Calculated properties

MACE-MPA-0 (machine-learned potential) gives Ba2SmPaO6 (Fm-3m, No. 225) (remark: without LO-TO splitting) a highest optical phonon frequency at Γ of 738 cm⁻¹. PET-OMAD-S (machine-learned potential) predicts that PbMgS2 (I4/mcm, No. 140) (remark: without LO-TO splitting) has a highest optical phonon frequency at Γ of 349 cm⁻¹. PBE gives ordered Si0.5Ge0.5 (Pmna, No. 53) (shear strain of +4.5% between the [100] and [010] directions) (remark: without LO-TO splitting) a highest optical phonon frequency at Γ of 477 cm⁻¹. Measurements on Si0.5Ge0.5 (diamond-type random alloy, Fd-3m) find a highest zone-centre phonon of 490 cm⁻¹ (film, 300 K, Raman scattering). rVV10 gives NbN (niobium nitride) (Fm-3m, No. 225) (pressure: 4 GPa) (remark: without LO-TO splitting) a highest optical phonon frequency at Γ of 379 cm⁻¹. revPBE predicts that ordered Cd0.5Hg0.5S0.5Se0.5 (R3m, No. 160) ((0001) plane strained biaxially by -3%, remaining dimensions unchanged) (remark: without LO-TO splitting) has a highest optical phonon frequency at Γ of 276 cm⁻¹. PBEsol gives ordered Si0.5Ge2.5N4 (Pm, No. 6) (under uniaxial strain of +1.5% in the [001] direction, other dimensions fixed) (remark: without LO-TO splitting) a highest optical phonon frequency at Γ of 916 cm⁻¹. PBEsol predicts that CsCl-type ScAl ((001) plane strained biaxially by -1.5%, remaining dimensions unchanged) (remark: without LO-TO splitting) has a highest optical phonon frequency at Γ of 305 cm⁻¹. MACE-MPA-0 (machine-learned potential) predicts that In2GeSiO7 (Cm, No. 8) ((100) plane strained biaxially by +1.5%, remaining dimensions unchanged) (remark: without LO-TO splitting) has a highest optical phonon frequency at Γ of 988 cm⁻¹. PET-OMat-S (machine-learned potential) gives Mn3SO6 (R3) (remark: without LO-TO splitting) a highest optical phonon frequency at Γ of 695 cm⁻¹. BLYP predicts that alpha-tin (remark: without LO-TO splitting) has a highest optical phonon frequency at Γ of 162 cm⁻¹. When Sn (diamond cubic (alpha-Sn), Fd-3m) is measured, the highest zone-centre phonon is 198 cm⁻¹ (film, 300 K, Raman spectroscopy). PBE predicts that ordered Ga0.5Al0.5NO4 (C2, No. 5) (remark: without LO-TO splitting) has a highest optical phonon frequency at Γ of 976 cm⁻¹. PBE predicts that an ultrathin sheet of MoS2 (molybdenum disulfide) (uniaxial strain of +0.5% parallel to the shortest primitive vector) (remark: without LO-TO splitting) has a highest optical phonon frequency at Γ of 458 cm⁻¹.